With DFT (PBE), we obtain for tetragonal WSi2 (I4/mmm) (under biaxial strain of -1.5% in the (100) plane) a DOS within ~0.2 eV of EF of 0.091 states/eV per atom, an elastic strain energy of 10.33 meV per atom and an average in-plane normal stress (+ tensile, − compressive) of -8.178 GPa.
Calculations on geikielite (MgTiO3) (R-3) with PET-MAD-S 1.6 (machine-learned potential) yield a bulk elastic modulus of 167 GPa. In the lab, it shows a bulk modulus of 161 GPa (single crystal, high-pressure single-crystal X-ray diffraction).
Calculations on CaZnO2 (R3m) with DFT (PBEsol) yield an electron band mass of 0.26 m_e.
Calculations on PbZrO3 (Amm2) (+3% biaxial strain in the (100) plane) with DFT (PBEsol) yield an atomic volume of 15.0 Å^3/atom. When unstrained PbZrO3 (Amm2) is measured, the volume is 14.36 Å³/atom (diffraction).
Calculations on ordered Sn0.25Ge0.625Si0.125 (R3m) with SCAN yield an atomic volume of 25.4 Å^3/atom.
Calculations on Sc2MnS4Cl2 (I4/mmm) (+2.25% shear deformation between [110] and [001]) with DFT-LDA yield a DOS within ~0.2 eV of EF of 0.512 states/eV per atom, a largest on-site spin moment of 3.642 μB, an elastic strain energy of -6.632 meV per atom and a τ_shear of -0.086 GPa.
With PET-OMAD-S (machine-learned potential), we obtain for Ca3SrS (Pm-3m) a bulk elastic modulus of 24 GPa.
With DFT-LDA, we obtain for rocksalt GeC a DOS within ~0.2 eV of EF of 0.414 states/eV per atom, a mean magnitude of the group velocity on the Fermi surface of 6.872 10⁵ m/s and a ΔE (vs. P63/mmc phase) of 221.0 meV per atom.
Calculations on rocksalt HfN (Fm-3m) with DFT-LDA yield an elastic tensor component C44 of 131.3 GPa, an isotropic Poisson ratio (VRH) of 0.255, a speed of sound (longitudinal, polycrystalline) of 6.194 km/s, an aggregate shear-wave velocity VS of 3.550 km/s and a Debye characteristic temperature from elastic data of 525.9 K. When it is measured, the C44 is 150 GPa (295 K, neutron scattering), the Poisson's ratio is 0.25 (cubic) and the Debye temperature is 291 K (NaCl type, 298 K, diffraction, X-ray Debye-Waller factors).
Calculations on ordered Hf0.25Ti0.75Si2 (C222) (under biaxial strain of -1% in the (001) plane) with WC yield a DOS within ~0.4 eV of EF of 0.324 states/eV per atom.
With DFT (PBE), we obtain for a sheet of HfZrP2Cl2 (remark: doubtful: the result may have an error that comes from the set-up or the analysis) a mh* (harmonic average over directions) of 8.203 m_e.
With DFT-LDA, we obtain for InGaN2 (P3m1) a formation energy per atom of -0.43 eV atom⁻¹.